Cd4Zn2SSe5 (P3m1) | DFT-PBEsol | Debye temperature from elastic constants: 206.1 K
tetragonal KCl2 (I4/mmm) | DFT (r2SCAN) | lowest Γ-point phonon frequency excluding acoustic modes (imaginary reported as negative): 36.54 cm⁻¹
tetragonal Rb2KTeH (P4/mmm) | hybrid DFT (HSE06) | calculated lowest direct bandgap: 3.431 eV
cubic CsLuRuH6 (F-43m) | DFT-PBEsol | formation energy per atom: -0.2 eV/atom
rhombohedral Li2LuO6Br (R-3), at a pressure of 8 GPa | HSEsol | calculated bandgap: 3.5 eV
trigonal MgCd2SSe2 (P3m1) | TASK | electron effective mass: 0.25 m_e
Ta6Nb (R-3) | HSEsol | calculated bandgap: 0.0 eV
epsilon-Fe | DFT (LDA) | average DOS within approximately ±0.2 eV of the Fermi level: 1.146 states/eV per atom | ⟨v_F⟩: 3.809 10⁵ m/s | isotropic shear modulus μ (Hill approximation): 212.3 GPa | modulus of elasticity (Hill average): 530.0 GPa | elastic stiffness constant C11: 634.1 GPa | elastic stiffness constant C12: 214.5 GPa; vs experimental value: Fe (Im-3m): shear modulus = 82.2 GPa (averaged from the elastic constants by Kröner's method, at room temperature, by resonant ultrasound spectroscopy, on a single crystal), Young's modulus = 212 GPa (polycrystal, 293 K, flexural resonance)